SrMn4O8 (R-3m) was studied in WC, where its net magnetization equals 0.77 μB per atom.
Within GGA-PBE, Sn (tin) (P6$_3$/mmc, no. 194) is found to have a mean atomic volume of 36.7 Å³/atom. Experimentally, Sn (I41/amd) has a volume of 27.06 Å³/atom (298 K, diffraction).